First-principles data

Q: What does r2SCAN+rVV10 give for trigonal Bi₂Br₉Cs₃?
A: The shear modulus of elasticity is 8.2 GPa, the elastic modulus (E) is 21.0 GPa, the Poisson's ratio is 0.28, the D_calc is 4.82 g/cm^3, the bulk modulus is 15.8 GPa and the universal anisotropy factor AU is 0.00.
In the lab, it shows a density of 4.65 g/cm³ and a bulk modulus of 12 GPa (powder, synchrotron XRD in diamond anvil cell).

Q: What does r2SCAN give for PdGaGe (space group F-43m)?
A: The minimum palladium–gallium bond distance d_min is 2.58 angstrom and the minimum palladium–germanium bond distance d_min is 2.58 angstrom.

Q: What does r2SCAN give for Ta₅VSb₂ (tantalum vanadium antimonide) (space group P4̄m2)?
A: The electronic density of states N(EF) with SO coupling is 0.28 per eV per atom.

Q: What does r2SCAN give for pyrite-type RuSe₂?
A: The Ru 4d orbital occupancy per atom is 7.2, the normalized first moment of the occupied Ru 4d projected density of states about the VBM is -1.57 eV, the Se 4p orbital occupancy per atom is 4.1 and the normalized first moment of the occupied Se 4p projected density of states about the VBM is -3.85 eV.

Task: estimate the r2SCAN+U result for 6H-MnO₃Sr (space group P6₃/mmc).
Answer: mean Bader charge on strontium atoms 1.64 e, mean Bader charge on manganese atoms 1.99 e and mean Bader charge on oxygen atoms -1.21 e

Task: estimate the r2SCAN result for the Mg-Ir-Pt-In compound Mg₃Ir₂PtIn₃ (space group P6̄2m).
Answer: spectral width of the hyperbolic regime 0.00 eV and average interband dielectric loss factor ε″ over the 800–2500 nm band 43

Task: estimate the r2SCAN result for La2RhAgZn (space group P21/m).
Answer: calculated VBM–CBM gap 0.0 eV

Q: What does r2SCAN give for Ba₂Pt₆GaAs (barium platinum gallium arsenide) (space group R3̄m)?
A: The imaginary dielectric function ε2 (interband only) at 0.5 eV is 61, the imaginary dielectric function ε2 (interband only) at 0.75 eV is 37, the imaginary dielectric function ε2 (interband only) at 1 eV is 21, the imaginary dielectric function ε2 (interband only) at 1.25 eV is 17, the imaginary dielectric function ε2 (interband only) at 1.5 eV is 15 and the imaginary dielectric function ε2 (interband only) at 2 eV is 18.

Task: estimate the r2SCAN result for Na2BaThF8 (space group C2).
Answer: avg. Bader vol. (Na) 8.7 Å³, avg. Bader vol. (Ba) 23.5 Å³, avg. Bader vol. (Th) 17.0 Å³ and avg. Bader vol. (F) 16.8 Å³

Task: estimate the r2SCAN result for Ba₂MgRhO₆ (barium magnesium rhodium oxide) (space group Fm3̄m).
Answer: mean Bader charge on barium atoms 1.60 e, mean Bader charge on magnesium atoms 1.77 e, mean Bader charge on rhodium atoms 1.96 e and mean Bader charge on oxygen atoms -1.15 e

Q: What does r2SCAN+rVV10 give for La₃Au₂As₄ (lanthanum gold arsenide) (space group C2/m)?
A: The 400–700 nm absorption cross section per volume of a sphere in water in the small-particle limit is 12 μm²/μm³ and the 700–1350 nm absorption cross section per volume of a sphere in water in the small-particle limit is 4.2 μm²/μm³.

Q: What does r2SCAN give for Ag₂ZnAlS₄ (silver zinc aluminum sulfide) (space group I4̄)?
A: The imaginary dielectric function ε2 (interband only) at 0.5 eV is 15, the imaginary dielectric function ε2 (interband only) at 0.75 eV is 4.5, the imaginary dielectric function ε2 (interband only) at 1 eV is 4.5, the imaginary dielectric function ε2 (interband only) at 1.25 eV is 3.4, the imaginary dielectric function ε2 (interband only) at 1.5 eV is 1.8 and the imaginary dielectric function ε2 (interband only) at 2 eV is 1.1.

Task: estimate the r2SCAN result for Ba2Zn7In (space group P-4m2).
Answer: real part of the dielectric function at 633 nm -11 and dielectric loss factor ε″ at 633 nm wavelength 20

Task: estimate the r2SCAN result for the Ca-Au-Ga compound CaAuGa₂ (space group Cmcm).
Answer: 400–700 nm absorption cross section per volume of a sphere in water in the small-particle limit 14 μm²/μm³ and 700–1350 nm absorption cross section per volume of a sphere in water in the small-particle limit 6.0 μm²/μm³

Q: What does r2SCAN give for BaPdPtO₆ (barium palladium platinum oxide) (space group P312)?
A: The shear modulus of elasticity is 34.1 GPa, the elastic modulus (E) is 91.3 GPa, the Poisson's ratio is 0.34, the D_calc is 6.51 g/cm^3, the bulk modulus is 89.0 GPa and the universal anisotropy factor AU is 0.93.

Q: What does r2SCAN+U+rVV10 give for I₆SbTlV (space group P312)?
A: The minimum vanadium–iodine bond distance d_min is 2.87 angstrom, the minimum antimony–iodine bond distance d_min is 3.02 angstrom and the minimum thallium–iodine bond distance d_min is 3.41 angstrom.

Q: What does r2SCAN+rVV10 give for C₁₀H₄Ba₂O₉ (space group C2/c)?
A: The formation energy relative to the convex hull is 121 meV per atom, the cohesive energy (E_coh) is 5.88 eV atom⁻¹ and the D_calc is 3.26 g/cm^3.

Task: estimate the r2SCAN result for MnGaGe (manganese gallium germanide) (space group I4/mmm).
Answer: d(log moment)/d(log volume) 1.30 and bulk modulus 56.2 GPa

Task: estimate the r2SCAN+rVV10 result for Cs₅PtSb₂ (cesium platinum antimonide) (space group R3̄m).
Answer: magnitude of ms(Pt) with SOC 0.26 μB and total spin magnetization with SOC 0.88 μB per formula unit

Q: What does r2SCAN give for Fe₃Al₂Si₄ (iron aluminum silicide) (space group Cmcm)?
A: The 400–700 nm absorption cross section per volume of a sphere in water in the small-particle limit is 7.8 μm²/μm³ and the 700–1350 nm absorption cross section per volume of a sphere in water in the small-particle limit is 4.6 μm²/μm³.

Task: estimate the r2SCAN+U shifted to the HSE06 gap result for Cs3Cd2MnF9 (space group P-3m1).
Answer: refractive index perpendicular to the c axis at 589 nm 1.60 and refractive index along the c axis at 589 nm 1.59

Task: estimate the r2SCAN result for the Hf-Ir-Au compound Hf₂Ir₂Au (space group P4/mbm).
Answer: electronic density of states N(EF) with SO coupling 0.47 per eV per atom

Task: estimate the r2SCAN result for the Y-Au-In compound Y₄Au₅In (space group P4/mmm).
Answer: spectral width of the hyperbolic regime 0.00 eV and average interband dielectric loss factor ε″ over the 800–2500 nm band 39

Q: What does r2SCAN give for the Ca-Ag-Au compound Ca₄AgAu₅ (space group P4/mmm)?
A: The 400–700 nm absorption cross section per volume of a sphere in water in the small-particle limit is 32 μm²/μm³ and the 700–1350 nm absorption cross section per volume of a sphere in water in the small-particle limit is 6.8 μm²/μm³.

Q: What does r2SCAN give for SrMgSn (space group P-62m)?
A: The Sr 4d projected DOS at the Fermi level (states/eV per Sr atom) is 0.012, the Sn 5s projected DOS at the Fermi level (states/eV per Sn atom) is 0.001 and the Sn 5p projected DOS at the Fermi level (states/eV per Sn atom) is 0.027.

Task: estimate the r2SCAN result for the Cr-Ni-Cu compound CrNi₁₅Cu₄ (space group P4/mmm).
Answer: electric field gradient (EFG) Vzz at chromium nuclei 1.08 ×10²¹ V/m², Cr-site field-gradient asymmetry parameter 0.00, Cr NQCC (absolute value) 3.91 MHz and max. NQR freq. (Cr) 1.96 MHz

Task: estimate the r2SCAN+U+rVV10 result for RbMn₂Cl₅ (rubidium manganese chloride) (space group Cmcm).
Answer: effective mass of holes in the b direction 14 m_e and c-axis hole effective mass 16 m_e

Q: What does r2SCAN give for Sc4PdCuGa2 (space group R-3m)?
A: The compression modulus is 97 GPa.

Task: estimate the r2SCAN result for the Nb-Fe-Al compound NbFe₄Al (space group F4̄3m).
Answer: dNN(Fe–Fe) 2.39 angstrom, minimum iron–aluminum bond distance d_min 2.81 angstrom and minimum niobium–iron bond distance d_min 2.82 angstrom

Q: What does r2SCAN + SOC give for cubic antiperovskite CuMn₃N?
A: The spin part of the magnetisation is 2.04 T.

Task: estimate the r2SCAN result for VNiB2 (space group Pnma).
Answer: avg. Bader vol. (V) 8.5 Å³, avg. Bader vol. (Ni) 10.0 Å³ and avg. Bader vol. (B) 7.8 Å³

Task: estimate the HSE06 result for Sc4Si2C (space group C2/m).
Answer: calculated VBM–CBM gap 0.0 eV